Computed values

Crystal, Space group, Method, Volume [Å^3/atom], measured
stolzite (lead tungsten oxide), -, SCAN, 14.9, "volume 14.87 Å³/atom (1 K, diffraction)"
FeSi-type PdGa, -, revPBE, 15.6, "volume 14.68 Å³/atom (295 K, diffraction)"
tetragonal CeC2, I4/mmm, LDA, 14.0, volume 16.21 Å³/atom (diffraction)
Rb4Ge(P2S6)2, C2/c, r2SCAN+rVV10, 26.8, "volume 27.35 Å³/atom (293 K, diffraction)"
gamma-copper monoiodide, -, r2SCAN-L, 27.7, volume 29.08 Å³/atom (diffraction)
TmNi2B2C (thulium nickel borocarbide), I4/mmm, BEEF-vdW, 10.8, -
scheelite strontium tungsten oxide, I41/a, r2SCAN+rVV10, 14.4, -
1T-HfTe2, P-3m1, SCAN, 31.6, -